First-principles data

1. AlB3N4 (#44), at 2 GPa: PBE+D3(BJ) (remark: doubtful) reciprocal of the direction-averaged inverse hole effective mass 1.127 mₑ
2. rock-salt YSe (Fm-3m), +1.2% biaxial strain in the (001) plane: DFT-LDA min. optical phonon freq. at Γ (imag. as negative) 206.3 cm⁻¹
3. ordered Ga1.5Al1.5N2P (#8), -3.6% biaxial strain in the (001) plane, other dimensions held: DFT (PBEsol) density of states N(E) averaged over approximately EF ± 0.4 eV 0.040 states/eV per atom, strain energy Es 37.62 meV atom⁻¹, average in-plane stress (tensile positive) -13.23 GPa
4. ordered Ge2.5Si0.5N4 (#166), +3% biaxial strain in the (0001) plane, other dimensions held: r2SCAN+rVV10 (remark: doubtful: it includes the strain energy of another functional's geometry) strain energy Es 31.43 meV atom⁻¹
5. ZrC (#160): DFT (PBE) mean atomic volume 16.3 Å³/atom; vs experiment: ZrC (Fm-3m): volume 12.98 Å³/atom (298 K, diffraction)
6. beta-cristobalite SiO2 (#122), -0.5% biaxial strain in the (001) plane: PW91 mean atomic volume 15.5 Å³/atom; vs experiment: unstrained SiO2 (P3221): volume 12.56 Å³/atom (diffraction)
7. ordered Zr1.5Ti1.5CN2 (#8), +1% uniaxial strain along [010]: PET-MAD-S 1.6 (machine-learned potential) strain energy Es 1.173 meV atom⁻¹, stress along the uniaxial loading direction (positive for tension) 3.507 GPa
8. hcp Cd: r2SCAN+D3(BJ) density of states N(E) averaged over approximately EF ± 0.2 eV 0.204 states/eV per atom, mean Fermi speed 14.36 10⁵ m/s
9. ZrTa4C5 (R-3m), +3% biaxial strain in the (0001) plane, other dimensions held: DFT (PBEsol) avg. NN distance rNN 2.274 Å, shortest C nearest-neighbour distance 2.260 Å, maximum first-shell bond length around carbon 2.348 Å
10. Nb3TaCo12 (R-3m): SevenNet-0 (machine-learned potential) formation energy from the elements -0.18 eV per atom
11. AlB5N3P3 (#38), at 6 GPa: PBE+D3(BJ) (remark: doubtful) density of states N(E) averaged over approximately EF ± 0.4 eV 0.125 states/eV per atom
12. MoSeTe (#186): PBE+D3(BJ) reciprocal of the direction-averaged inverse hole effective mass 1.082 mₑ, arithmetic mean of the Voigt and Reuss shear moduli 41.73 GPa, Hill Young's modulus EH 99.36 GPa, elastic stiffness constant C11 159.7 GPa, elastic stiffness constant C12 34.29 GPa
13. Ba2ZrHfO6 (P4/mmm): r2SCAN+rVV10 (remark: doubtful: it includes the strain energy of another functional's geometry) formation energy from the elements -3.74 eV per atom
14. MgCuZn4O6 (#156): DFT (PBE) magnetization M 0.04 μB per atom
15. W2Mo2S7Se (Pm), -0.8% biaxial strain in the (001) plane: vdW-DF2 reciprocal of the direction-averaged inverse hole effective mass 0.815 mₑ
16. ordered InAs0.5Sb0.5 (#99), started as P4mm: HSE06 hybrid DFT theoretical energy gap 0.00 eV; vs experiment: InAs0.5Sb0.5 (alloy, zinc blende, F-43m): band gap 0.11 eV (film, 5 K, magneto-infrared transmission)
17. Ge3Si11 (R3m), +0.5% uniaxial strain along [0001]: SevenNet-l3i5 (machine-learned potential) strain energy Es 0.210 meV atom⁻¹, stress along the uniaxial loading direction (positive for tension) 0.635 GPa
18. Cu2ZnO4 (#141), -0.5% biaxial strain in the (100) plane: DFT (PBEsol) c lattice constant 10.34 Å, mass density 5.628 g/cm^3, avg. NN distance rNN 1.853 Å, shortest Cu nearest-neighbour distance 1.835 Å, maximum first-shell bond length around copper 1.837 Å, strain along the (100) plane normal 0.260 %
19. W6Mn6C (Fd-3m): DFT (PBE) formation energy from the elements -0.07 eV per atom
20. Lu2ScAlO6 (#148): SevenNet-l3i5 (machine-learned potential) bulk modulus 140 GPa
21. Mo2SSe2Te (Pm), -1% uniaxial strain along [010]: GW (G₀W₀@PBE) theoretical smallest valence-to-conduction band gap at the same k-point 1.397 eV
22. PtTe2, sheet: r2SCAN meta-GGA theoretical smallest valence-to-conduction band gap at the same k-point 1.294 eV
23. Ti2Rh5Cu2Al5 (#99): DFT (PBEsol) mean atomic volume 13.4 Å³/atom
24. wurtzite LiF: DFT (PBE) theoretical energy gap 7.41 eV; vs experiment: LiF (Fm-3m): band gap 14.2 eV
25. ordered InGa0.5Al0.5S3 (#187): PBE+D3(BJ)-ATM mean atomic volume 20.8 Å³/atom
26. PdIrGe (#129): SevenNet-l3i5 (machine-learned potential) bulk modulus 142 GPa
27. TiTaN2 (#123): DFT (PBE) density of states N(E) averaged over approximately EF ± 0.2 eV 0.466 states/eV per atom, total energy with respect to the R-3m structure -4.50 meV atom⁻¹
28. ZrSnO4 (#65): WC theoretical smallest valence-to-conduction band gap at the same k-point 2.109 eV
29. Li2ZrWO6 (#146): optB88-vdW theoretical smallest valence-to-conduction band gap at the same k-point 3.187 eV
30. wurtzite MgTe (#186), -2.4% biaxial strain in the (0001) plane: r2SCAN+D3(BJ) theoretical energy gap 3.21 eV; vs experiment: unstrained MgTe (β, wurtzite, P63mc): band gap 3.49 eV (direct)
31. Fe3CoPtNi (P3m1), -1.5% biaxial strain in the (0001) plane: DFT-LDA mean atomic volume 11.0 Å³/atom
32. ferroelectric LiTaO3 (#161): DFT (PBEsol) a-axis lattice constant 5.131 Å, c lattice constant 13.74 Å, mass density 7.502 g/cm^3, avg. NN distance rNN 1.936 Å, min. NN distance for Ta 1.910 Å; vs experiment: a = 5.153, c = 13.755 Å (rhombohedral), density 7450 kg/m³ (single crystal, trigonal 3m)